MgAu$_5$Ag$_2$ (I4/mmm) | EAM (force field) (remark: without LO-TO splitting) | highest zone-center phonon: 316 cm-1
ordered PtSi$_{0.5}$Sn$_{0.5}$ (Fdd2) | r²SCAN (remark: without LO-TO splitting) | highest zone-center phonon: 338 cm-1
SnSi$_4$O$_9$ (C2) | HISS (remark: without LO-TO splitting) | highest zone-center phonon: 1134 cm-1
ordered Cd$_{0.25}$Mg$_{0.75}$S$_{0.75}$Se$_{0.25}$ (Pmm2) | PET-OMAD-S (machine-learned potential) (remark: without LO-TO splitting) | highest zone-center phonon: 369 cm-1
Sc4SnSiS2 (I-4m2) | r²SCAN (remark: without LO-TO splitting) | highest zone-center phonon: 316 cm-1
Rb$_2$TaBr$_6$ (Fm-3m) | SevenNet-l3i5 (machine-learned potential) (remark: without LO-TO splitting) | highest zone-center phonon: 193 cm-1
Ru2MoCrN4 (P-6m2) | SevenNet-l3i5 (machine-learned potential) (remark: without LO-TO splitting) | highest zone-center phonon: 759 cm-1
Pd$_2$Si$_3$ (P6$_3$/mmc) | PET-OMAD-S (machine-learned potential) (remark: without LO-TO splitting) | highest zone-center phonon: 337 cm-1
NaMnVF$_6$ (P312) | MACE-MPA-0 (machine-learned potential) (remark: without LO-TO splitting) | highest zone-center phonon: 485 cm-1
cubic Cs$_2$AgBiBr$_6$, +2.4% biaxial strain in the (001) plane | GGA-PBEsol (remark: without LO-TO splitting) | highest zone-center phonon: 171 cm-1 [expt.: unstrained Cs2AgBiBr6 (Fm-3m): highest zone-centre phonon = 175 cm⁻¹ (single crystal, Raman spectroscopy at 532 nm)]
CaZnSb$_2$ (I4/mmm) | GGA-PBEsol (remark: without LO-TO splitting) | highest zone-center phonon: 192 cm-1
Hf$_4$C$_3$O (R-3m) | SevenNet-0 (machine-learned potential) (remark: without LO-TO splitting) | highest zone-center phonon: 606 cm-1